{"compound": "tungsten triselenide (WSe₃)", "space_group": "#130", "system": "-1% (001) biaxial strain", "method": "r2SCAN+rVV10", "hole effective mass m_h* harmonically averaged over directions [m0]": 1.313}
{"compound": "Al₂GaPAs₂", "space_group": "#119", "system": "+1% (001) biaxial strain", "method": "r²SCAN", "E(ε) − E(0) [meV atom⁻¹]": 1.700, "mean in-plane normal stress in the tension-positive convention [GPa]": 1.252}
{"compound": "ordered SnTe₀.₇₅Se₀.₂₅", "system": "free-standing 2D crystal", "method": "GGA-PBE", "valence band maximum below the vacuum level [eV]": 4.20}
{"compound": "Cr9Ag2CuO16", "space_group": "P-4m2", "method": "PBE+U", "V/N [Å3/atom]": 11.4}
{"compound": "ordered Cd₀.₅Hg₀.₅Se", "space_group": "#115", "system": "+1% (001) biaxial strain", "method": "Stillinger-Weber (force field)", "remark": "without LO-TO splitting", "ω_max(Γ) [cm⁻¹]": 242}
{"compound": "ordered InSe₀.₅S₀.₅", "space_group": "#160", "method": "SevenNet-l3i5+D3(BJ) (machine-learned potential)", "V/N [Å3/atom]": 28.1}
{"compound": "Al₃Ga₂InP₆", "space_group": "#8", "method": "GGA-PBEsol", "theoretical density [g cm⁻³]": 3.420, "nearest-neighbor distance averaged over all atoms [Å]": 2.372, "lattice constant a [Å]": 6.765, "unit-cell edge length b [Å]": 11.71, "length of lattice vector c [Å]": 6.776, "lattice angle β of the conventional cell [deg]": 109.6}
{"compound": "InAlO₃", "space_group": "#167", "method": "r²SCAN", "hole effective mass m_h* harmonically averaged over directions [m0]": 5.990}
{"compound": "AlGa₅In₂N₈", "space_group": "#156", "method": "GGA-PBE", "hole effective mass m_h* harmonically averaged over directions [m0]": 0.543}
{"compound": "AlScIn₂O₆", "space_group": "#187", "method": "r²SCAN", "V/N [Å3/atom]": 11.9}
{"compound": "TiZrSrBaO₆", "space_group": "#47", "method": "r²SCAN", "theoretical E_g^dir [eV]": 2.875}
{"compound": "rock-salt hafnium(III) nitride", "method": "r²SCAN", "DOS within ~0.2 eV of E_F [states/eV per atom]": 0.291, "mean carrier speed at the Fermi energy [10⁵ m/s]": 11.24}
{"compound": "BiI3-type iron trichloride", "method": "HSE", "theoretical E_g^dir [eV]": 3.061, "maximum atom-resolved spin moment [Bohr magnetons]": 4.091, "observed": "ordered moment = 4.3 μB (for Fe, 4.2 K, neutron diffraction)"}
{"compound": "AuBO₂", "space_group": "#156", "method": "r²SCAN", "frequency of the lowest Γ-point optical mode (negative values denote imaginary frequencies) [cm⁻¹]": -209.2}
{"compound": "HgSr", "space_group": "#221", "method": "GGA-PBE", "V/N [Å3/atom]": 32.7, "observed": "volume = 30.16 Å³/atom (diffraction)"}
{"compound": "ordered WS₁.₇₅Se₀.₂₅", "space_group": "#6", "system": "-0.8% (001) biaxial strain", "method": "HSE06@PBE", "theoretical electronic band gap [eV]": 1.33}
{"compound": "Sb2SeTe2", "system": "sheet", "method": "GGA-PBEsol", "lattice constant a [Å]": 4.157, "nearest-neighbor distance averaged over all atoms [Å]": 2.936, "vertical height h between the lowest and highest atoms [Å]": 7.225, "shortest Se nearest-neighbour distance [Å]": 2.803, "maximum first-shell bond length around selenium [Å]": 2.803}
{"compound": "InAlSb2", "space_group": "P-4m2", "system": "at 2 GPa", "method": "r2SCAN+D3(BJ)", "V/N [Å3/atom]": 30.4}
{"compound": "MoPbSr₂O₆", "space_group": "#225", "method": "GGA-PBE", "theoretical E_g^dir [eV]": 0.334}
{"compound": "WHfCN", "space_group": "#156", "method": "SevenNet-l3i5 (machine-learned potential)", "formation energy from the elements [eV/atom]": -0.70}
{"compound": "In₂ScN₃", "space_group": "#36", "system": "[001] axis strained uniaxially by -1%", "method": "MACE-MPA-0 (machine-learned potential)", "E(ε) − E(0) [meV atom⁻¹]": 0.589, "axial stress under uniaxial loading (tensile positive) [GPa]": -1.193}
{"compound": "beryllium dibromide (BeBr₂)", "space_group": "#72", "system": "[001] axis strained uniaxially by -1.2%", "method": "PBE+D3(BJ)", "theoretical E_g^dir [eV]": 5.530}
{"compound": "Hf3Ta2S6Se4", "space_group": "P3m1", "system": "+2.4% biaxial strain in the (0001) plane", "method": "PBE+D3(BJ)", "V/N [Å3/atom]": 22.1}
{"compound": "Ga₃TiO₆", "space_group": "#146", "method": "GGA-PBE", "DOS within ~0.2 eV of E_F [states/eV per atom]": 0.405, "electron spin polarization in an energy window around E_F [%]": 93.97, "maximum atom-resolved spin moment [Bohr magnetons]": 0.746}
{"compound": "BiAsPI", "space_group": "#156", "method": "PBE+D3(BJ)", "theoretical density [g cm⁻³]": 6.971, "nearest-neighbor distance averaged over all atoms [Å]": 2.823, "lattice constant a [Å]": 3.841, "length of lattice vector c [Å]": 24.71, "average distance from the As site to its first coordination shell [Å]": 2.648}
{"compound": "ordered GaP₀.₇₅As₀.₂₅", "space_group": "#166", "method": "GGA-PBEsol", "theoretical electronic band gap [eV]": 0.00, "observed": "GaP0.75As0.25 (alloy, F-43m): band gap = 2.12 eV (300 K, indirect, single-crystal epitaxial film, optical measurement)"}
{"compound": "chalcopyrite silver gallium disulfide", "space_group": "#122", "system": "I4̄2d starting geometry", "method": "GGA-PBE", "remark": "without LO-TO splitting", "ω_max(Γ) [cm⁻¹]": 332, "observed": "highest zone-centre phonon = 368.3 cm⁻¹ (E(TO) mode)"}
{"compound": "InScO₃", "space_group": "#12", "method": "HSEsol", "theoretical E_g^dir [eV]": 4.267}
{"compound": "Li", "space_group": "Im-3m", "method": "GGA-PBEsol", "elastic stiffness constant C44 [GPa]": 11.04, "polycrystalline Poisson's ratio ν (Hill average)": 0.357, "observed": "C44 = 9.6 GPa (single crystal), Poisson's ratio = 0.3734 (298 K, quasi-isotropic)"}
{"compound": "AlGaO₃", "space_group": "#8", "system": "+0.75% (100) biaxial strain", "method": "MACE-MPA-0 (machine-learned potential)", "E(ε) − E(0) [meV atom⁻¹]": 0.899, "mean in-plane normal stress in the tension-positive convention [GPa]": 1.874}
{"compound": "Ba2PdO3", "space_group": "Immm", "method": "TPSS", "remark": "doubtful: the gap is so narrow that the bands may be crossed or inverted", "theoretical electronic band gap [eV]": 0.10}
{"compound": "Ru₅W₂Ta₃", "space_group": "#10", "system": "under 16 GPa", "method": "PET-OMat-S (machine-learned potential)", "V/N [Å3/atom]": 14.8}